Simulation summary

PET-OMat-S (machine-learned potential) predicts that Mo6InS8 in R-3, No. 148 has a V/N of 18.9 A^3/atom. PET-MAD-S 1.6 (machine-learned potential) gives TiIrSi2 in P2_1/m, No. 11 a V/N of 14.1 A^3/atom. PBEsol predicts that PbSi5Ge6 in P3m1, No. 156 has a V/N of 22.6 A^3/atom. PBEsol gives CdMgS2 in P3m1, No. 156 a V/N of 23.7 A^3/atom. PET-OMat-S (machine-learned potential) predicts that NiCuAl4 in P4/mmm, No. 123 has a V/N of 15.6 A^3/atom. PET-OMAD-S+D3(BJ) (machine-learned potential) gives Mg2SnSiN4 in I-4 a V/N of 12.0 A^3/atom. PBE gives Zn4Bi2S in P4/mmm, No. 123 a V/N of 25.3 A^3/atom. PET-MAD-S 1.6 (machine-learned potential) predicts that BaAlS2F in P4/mmm, No. 123 has a V/N of 19.0 A^3/atom. r2SCAN gives YGa3Al4N8 in Cm, No. 8 a V/N of 11.7 A^3/atom. LDA gives HfAg3 in Pm-3m a V/N of 17.5 A^3/atom. SevenNet-l3i5 (machine-learned potential) gives SnGeSi2O8 in P2/m, No. 10 (-0.75% (001) biaxial strain) a V/N of 9.4 A^3/atom. PET-MAD-S 1.6 (machine-learned potential) gives TlGeN2 in P6_3/mmc, No. 194 (at 6 GPa) a V/N of 15.1 A^3/atom. MACE-MPA-0 (machine-learned potential) gives D023 HfAl3 a V/N of 16.9 A^3/atom. PBEsol predicts that MgCdZn4O6 in P2/m, No. 10 (+0.8% (001) biaxial strain) has a V/N of 10.4 A^3/atom. When unstrained CuInSe2 (I-42d) is measured, the volume is 24.30 Å³/atom (293 K, diffraction). SevenNet-l3i5 (machine-learned potential) predicts that chalcopyrite CuInSe2 in I-42d (+1% biaxial strain in the (001) plane) has a V/N of 25.6 A^3/atom. PBE predicts that CaTaO3 in Pm-3m, No. 221 has a V/N of 13.0 A^3/atom.